DFT results

## ZnTe in F-43m, (110) surface, 13.1 Å film
HSEsol results
calculated minimum direct band gap: 2.328 eV
experiment: bulk ZnTe (cubic, F-43m): band gap = 2.2 eV (298 K)

## orthorhombic AgInS<sub>2</sub>(010) slab, 8.2 Å film
HSE06@PBE results
calculated E<sub>g</sub>: 2.32 eV
experiment: bulk AgInS2 (Pna21): band gap = 1.98 eV (300 K, polarized electroreflectance)